Simulation summary

Q: What does MS-B86bl give for intermetallic Fe$_3$Pb (P6$_3$/mmc)?
A: The DOS near E$_F$ (about ±0.2 eV) is 0.619 states/eV per atom, the DOS spin polarization near E$_F$ is -29.67 % and the maximum local spin moment is 2.602 μB.

Task: estimate the vdW-DF-cx result for intermetallic Ba$_4$AgZn (P4/mmm).
Answer: DOS near E$_F$ (about ±0.2 eV) 1.117 states/eV per atom

Q: What does DFT-r2SCAN give for intermetallic Mg$_7$Zn (Fm-3m) (remark: doubtful: the k-mesh, or the interpolation on it, may be too coarse)?
A: The DOS near E$_F$ (about ±0.2 eV) is 0.433 states/eV per atom.

Task: estimate the DFT-PBEsol result for intermetallic TaAlW$_2$ (Fm-3m).
Answer: DOS near E$_F$ (about ±0.2 eV) 0.927 states/eV per atom, ⟨v$_F$⟩ 4.331 10⁵ m/s, Voigt–Reuss–Hill shear modulus 55.29 GPa, Young's modulus (Voigt–Reuss–Hill average) 153.7 GPa, elastic stiffness c11 248.7 GPa and elastic stiffness c12 223.1 GPa

Q: What does AM05 give for orthorhombic Co2MnNiB2 (Fmm2) ([001]–[100] shear strain: +2.25%)?
A: The DOS near E$_F$ (about ±0.2 eV) is 0.993 states/eV per atom, the DOS spin polarization near E$_F$ is -38.28 % and the maximum local spin moment is 2.443 μB.

Q: What does DFT-PBEsol give for intermetallic NiAgAl$_2$ (Fm-3m)?
A: The DOS near E$_F$ (about ±0.2 eV) is 0.235 states/eV per atom, the ⟨v$_F$⟩ is 10.54 10⁵ m/s, the Voigt–Reuss–Hill shear modulus is 42.47 GPa, the Young's modulus (Voigt–Reuss–Hill average) is 115.8 GPa, the elastic stiffness c11 is 164.7 GPa and the elastic stiffness c12 is 130.5 GPa.

Task: estimate the DFT-PBEsol result for GeNb$_3$C$_3$Sn (R3m).
Answer: DOS near E$_F$ (about ±0.2 eV) 0.631 states/eV per atom

Q: What does rSCAN give for NbNiCuIn (F-43m) (on the lattice of HfNiCuIn)?
A: The DOS near E$_F$ (about ±0.2 eV) is 0.548 states/eV per atom, the ⟨v$_F$⟩ is 3.730 10⁵ m/s and the maximum local spin moment is 0.000 μB.

Task: estimate the optB88-vdW result for the strontium ruthenium rhodium arsenide SrRuRhAs$_2$ (I-4m2).
Answer: DOS near E$_F$ (about ±0.2 eV) 0.390 states/eV per atom, Voigt–Reuss–Hill shear modulus 34.99 GPa, Young's modulus (Voigt–Reuss–Hill average) 92.35 GPa, elastic stiffness c11 172.6 GPa, elastic stiffness c12 75.71 GPa and elastic stiffness c13 56.20 GPa

Q: What does DFT-HSE06 give for Zr3MoCu2 (P4/mmm)?
A: The DOS near E$_F$ (about ±0.2 eV) is 0.849 states/eV per atom.

Q: What does DFT-PBEsol give for SiSn (R-3m) (+1% uniaxial strain along [0001])?
A: The DOS near E$_F$ (about ±0.2 eV) is 0.268 states/eV per atom, the ⟨v$_F$⟩ is 4.937 10⁵ m/s, the strain energy per atom is 0.760 meV atom⁻¹ and the applied uniaxial stress (σ > 0 for tension) is 0.885 GPa.

Task: estimate the LDA (VWN) result for intermetallic Ta$_3$Mo$_5$ (Im-3m).
Answer: DOS near E$_F$ (about ±0.2 eV) 0.510 states/eV per atom

In experiments on unstrained Nb (Im-3m), the plasma energy is 7.91 eV (from infrared Drude fit, optical), the plasma energy is 7.21 eV (from infrared Drude fit, optical) and the product of resistivity and mean free path is 3.72 10⁻¹⁶ Ω m² (the material constant of Mayadas et al.).
Task: estimate the DFT-r2SCAN result for Nb (Im-3m) (+1.5% uniaxial strain along [001]).
Answer: DOS near E$_F$ (about ±0.2 eV) 1.484 states/eV per atom, ⟨v$_F$⟩ 5.722 10⁵ m/s, unscreened plasma energy averaged over polarisation directions 9.223 eV, basal-plane Drude plasma energy ħω_p 9.272 eV, ħω_p,c 9.124 eV and ρ × λ (directional average) 3.979 10⁻¹⁶ Ω m²

Q: What does MS0 give for intermetallic Ta$_3$Nb$_2$Au (P4/mmm)?
A: The DOS near E$_F$ (about ±0.2 eV) is 0.888 states/eV per atom.

Q: What does rev-vdW-DF2 give for ZrTiSi2 (Amm2)?
A: The DOS near E$_F$ (about ±0.2 eV) is 0.331 states/eV per atom and the ⟨v$_F$⟩ is 3.700 10⁵ m/s.

Task: estimate the optB86b-vdW result for CrB-type NbB (+3% biaxial strain in the (010) plane).
Answer: DOS near E$_F$ (about ±0.2 eV) 0.235 states/eV per atom, ⟨v$_F$⟩ 5.453 10⁵ m/s, strain energy per atom 37.07 meV atom⁻¹ and avg. in-plane stress (+ = tension) 16.48 GPa

Q: What does DFT (LDA) give for AuB (P-3m1)?
A: The DOS near E$_F$ (about ±0.2 eV) is 0.370 states/eV per atom and the ⟨v$_F$⟩ is 7.977 10⁵ m/s.

Q: What does DFT-PBEsol give for LuZrTi2P2 (I4mm) (-1.5% biaxial strain in the (001) plane)?
A: The DOS near E$_F$ (about ±0.2 eV) is 0.672 states/eV per atom, the strain energy per atom is 7.067 meV atom⁻¹ and the avg. in-plane stress (+ = tension) is -4.749 GPa.

Q: What does LDA (VWN) give for the niobium ruthenium silicide NbRuSi (P-6m2)?
A: The DOS near E$_F$ (about ±0.2 eV) is 0.528 states/eV per atom and the ⟨v$_F$⟩ is 5.342 10⁵ m/s.

Task: estimate the BEEF-vdW result for Ti3S5Se (R3).
Answer: DOS near E$_F$ (about ±0.2 eV) 0.136 states/eV per atom

Q: What does r2SCAN+rVV10 give for the manganese rhodium germanide Mn$_2$RhGe (P4/mmm)?
A: The DOS near E$_F$ (about ±0.2 eV) is 0.445 states/eV per atom, the ⟨v$_F$⟩ is 4.462 10⁵ m/s, the DOS spin polarization near E$_F$ is -37.14 % and the maximum local spin moment is 3.798 μB.

Q: What does r2SCAN+SOC give for the iridium oxide IrO$_2$ (P4$_2$/mnm) (-1% uniaxial strain along [100])?
A: The DOS near E$_F$ (about ±0.2 eV) is 0.452 states/eV per atom, the strain energy per atom is 0.332 meV atom⁻¹ and the applied uniaxial stress (σ > 0 for tension) is -0.994 GPa.

Task: estimate the DFT-HSE06 result for intermetallic Au$_3$Zn (I4/mmm).
Answer: DOS near E$_F$ (about ±0.2 eV) 0.249 states/eV per atom and ⟨v$_F$⟩ 14.45 10⁵ m/s

Q: What does revTPSS give for intermetallic LaAuPd$_2$ (R3m)?
A: The DOS near E$_F$ (about ±0.2 eV) is 0.526 states/eV per atom and the ⟨v$_F$⟩ is 4.477 10⁵ m/s.

Task: estimate the rVV10 result for intermetallic Ca$_2$Rh$_3$Cd (R-3m).
Answer: DOS near E$_F$ (about ±0.2 eV) 1.001 states/eV per atom

Task: estimate the DFT-HSE06 result for CoPtSi2 (Pmc21).
Answer: DOS near E$_F$ (about ±0.2 eV) 0.110 states/eV per atom

Q: What does DFT-HSE06 give for intermetallic LaNi (R-3m)?
A: The DOS near E$_F$ (about ±0.2 eV) is 0.824 states/eV per atom and the ⟨v$_F$⟩ is 3.467 10⁵ m/s.

Q: What does DFT (LDA) give for the nickel indium antimonide Ni$_6$InSb (P-6m2) (on the lattice of Pd6InSb)?
A: The DOS near E$_F$ (about ±0.2 eV) is 1.255 states/eV per atom.

Task: estimate the DFT-PBEsol result for ε-Ag$_3$Sn (Pmmn) (+1.5% uniaxial strain along [010]).
Answer: DOS near E$_F$ (about ±0.2 eV) 0.255 states/eV per atom, strain energy per atom 1.137 meV atom⁻¹ and applied uniaxial stress (σ > 0 for tension) 1.138 GPa

Q: What does DFT-r2SCAN give for Ta2CN (P3m1)?
A: The DOS near E$_F$ (about ±0.2 eV) is 0.535 states/eV per atom, the ⟨v$_F$⟩ is 3.646 10⁵ m/s, the unscreened plasma energy averaged over polarisation directions is 4.407 eV, the basal-plane Drude plasma energy ħω_p is 4.026 eV, the ħω_p,c is 5.084 eV and the ρ × λ (directional average) is 11.76 10⁻¹⁶ Ω m².

Q: What does r2SCAN+rVV10 give for intermetallic La$_2$CoGa (R3m) (remark: doubtful: the average over energy may be far from the value at the Fermi level itself, and can even change the other way)?
A: The DOS near E$_F$ (about ±0.2 eV) is 0.669 states/eV per atom.

Q: What does revTPSS give for the chromium nitride Cr$_3$N (P6$_3$22)?
A: The DOS near E$_F$ (about ±0.2 eV) is 0.953 states/eV per atom.